First-principles data

formula & symmetry & case & method & remark & result & experiment \\
\hline
BeBaSe$_2$ & P3m1 & - & DFT (LDA) & - & volume per atom 27.4 Å³ per atom & - \\
Sb$_2$PAs & P$\bar{4}$m2 & - & DFT-PBEsol & - & density of states N(E) averaged over approximately E$_F$ ± 0.2 eV 0.375 states/eV per atom; Fermi velocity averaged over the Fermi surface 8.093 10⁵ m/s & - \\
antiperovskite InTi$_3$N & - & +1.5% uniaxial strain along [110] & SevenNet-0+D3(BJ) (machine-learned potential) & without LO-TO splitting & highest phonon wavenumber at q = 0 (without LO–TO splitting) 341 cm-1 & - \\
TiZr$_2$Pb$_3$O$_9$ & Pm & -1% biaxial strain in the (001) plane & SevenNet-0+D3(BJ) (machine-learned potential) & - & energy difference ΔE with respect to the unstrained lattice 1.559 meV per atom; avg. in-plane stress (+ = tension) -1.684 GPa & - \\
ordered Pd$_2$Si$_{0.5}$Ge$_{0.5}$ & P$\bar{6}$m2 & - & DFT-PBEsol & - & volume per atom 14.2 Å³ per atom & - \\
Ni$_4$EuSi$_2$ & Pnma & - & PBE+U & - & ΔE$_f$ -0.41 eV per atom & - \\
Sn$_2$PbBaSe$_6$ & P4/mmm & - & DFT-PBEsol & - & ΔE$_f$ -0.47 eV per atom & - \\
Al$_2$NP & R3m & -3% uniaxial strain along [1-100] & DFT-PBEsol & - & energy difference ΔE with respect to the unstrained lattice 5.654 meV per atom; uniaxial stress (tension positive) -4.137 GPa & - \\
TiTa7Al2C6 & P3m1 & -0.5% biaxial strain in the (0001) plane & DFT-r2SCAN & - & volume per atom 12.6 Å³ per atom & - \\
Ti$_2$SrBaO$_6$ & Fm$\bar{3}$m & +0.5% biaxial strain in the (001) plane & DFT-r2SCAN & - & energy difference ΔE with respect to the unstrained lattice 0.597 meV per atom; avg. in-plane stress (+ = tension) 1.802 GPa & - \\
In3GaTe2Se2 & P3m1 & - & PBE+D3(BJ) & - & ΔE$_f$ -0.34 eV per atom & - \\
CsRbH2 & P4/mmm & - & PBE+SOC & without LO-TO splitting & highest phonon wavenumber at q = 0 (without LO–TO splitting) 552 cm-1 & - \\
PbGe$_2$C$_3$ & P3m1 & - & DFT-r2SCAN & - & effective mass of electrons 0.12 m_e & - \\
ZrHf$_2$SiO$_8$ & C222 & on the lattice of Hf2ZrTiO8 & DFT-PBEsol & - & effective mass of electrons 0.91 m_e & - \\
rutile GeO$_2$ & P4$_2$/mnm & started as Pnnm & LDA (VWN) & - & theoretical band gap 1.10 eV & band gap = 4.68 eV (rutile, 10 K, optical absorption) \\
B1 NaBr & - & at 1.5 GPa & LDA+SOC & - & effective mass of electrons 0.29 m_e & - \\